Calculated properties

| Compound | Symmetry | System | experiment | Theory | Volume [Å³ per atom] |
|---|---|---|---|---|---|
| Al4 Ga3 In1 N8 | P3m1 | at p = 12 GPa | - | HSE | 10.7 |
| Au1 Ta5 | C2/m | - | - | PET-MAD-S 1.6 (machine-learned potential) | 17.8 |
| Al1 Co1 Pt1 Ti1 | F-43m | uniaxial [001] strain of -2.4% | - | GGA-PBEsol | 13.6 |
| In2 Pd1 Pt3 | P4/mmm | - | - | mBEEF | 16.3 |
| Ag3 Co3 Mo2 | Amm2 | uniaxial [010] strain of +1.5% | - | EAM (force field) | 15.0 |
| primitive-mixed CuAu copper zinc tin sulphide | - | - | Cu2ZnSnS4 (I-4): volume = 20.02 Å³/atom (293 K, diffraction) | r²SCAN | 19.8 |
| bismuth monotelluride (BiTe) | Fm-3m | (001) biaxial strain, ε = +0.75% | unstrained BiTe (Fm-3m): volume = 33.85 Å³/atom (diffraction) | r²SCAN | 34.3 |
| Br3 Cl1 Cs2 Ge1 | Immm | (001) biaxial strain, ε = -2% | - | GGA-PBEsol | 35.0 |
| lithium bisulfide (LiHS) | Pmc2_1 | - | volume = 15.81 Å³/atom (diffraction) | DFT-LDA | 14.5 |
| LaMn2SiN | Cmcm | +1.5% uniaxial strain along [100] | - | PET-OMat-S (machine-learned potential) | 14.8 |
| Cu3 Ni1 Ru5 | Imm2 | (001) biaxial strain, ε = +0.5% | - | GGA-PBEsol | 12.5 |
| plutonium(III) fluoride (PuF3) | P6_3/mmc | uniaxial [11-20] strain of +0.8% | - | GGA-PBEsol | 12.8 |
| SiO2 | I41/amd | - | SiO2 (P3121): volume = 12.56 Å³/atom (diffraction) | GGA-PBEsol | 8.7 |
| Cs3 I4 Rb1 | Im-3m | - | - | PET-MAD-S 1.6 (machine-learned potential) | 47.5 |
| Ag5 Au5 Pt2 | Pmmm | uniaxial [010] strain of -1% | - | r²SCAN | 17.0 |
| Cu3 Mo13 | Amm2 | - | - | HISS | 14.8 |
| C10H8N2S2 | P21/c | - | volume = 10.94 Å³/atom (153 K, diffraction) | PET-MAD-S 1.6+D3(BJ) (machine-learned potential) | 10.7 |
| Ga1 In3 P4 | R-3m | - | - | r²SCAN | 19.7 |
| K1 Na1 Rb1 Sb1 | P-3m1 | - | - | DFT-LDA | 36.3 |
| Ba2AgCuTe2F2 | P-4m2 | - | - | SevenNet-l3i5 (machine-learned potential) | 24.7 |
| hafnium titanate (HfTiO4) | Pmmn | - | - | PET-OMat-S (machine-learned potential) | 10.7 |
| Nb5Si3 | I4/mcm | at 12 GPa | Nb5Si3 (I4/mcm) at ambient pressure: volume = 15.91 Å³/atom (diffraction) | MACE-MPA-0 (machine-learned potential) | 15.4 |
| MnP-type IrSi | Pnma | +0.5% biaxial strain in the (001) plane | unstrained IrSi (Pnma): volume = 13.99 Å³/atom (diffraction) | TM | 14.0 |
| Au1 Mg4 Pd3 | R-3m | - | - | HSE | 16.3 |